| formula | symmetry | system | method | volume [Å³ per atom] | experimental value |
|---|---|---|---|---|---|
| berlinite AlPO₄ | - | - | CHGNet 0.3.0 (machine-learned potential) | 13.9 | volume = 12.89 Å³/atom (diffraction) |
| Cd₃Hg₃SeTe₅ | No. 8 | - | PBEsol | 33.5 | - |
| Hf₂ZrMoN₄ | No. 156 | uniaxial [112̄0] strain of +2.4% | PET-OMAD-S (machine-learned potential) | 11.5 | - |
| Au₉InSn₂ | No. 3 | +2.4% equibiaxial strain in (001) | PBEsol | 18.5 | - |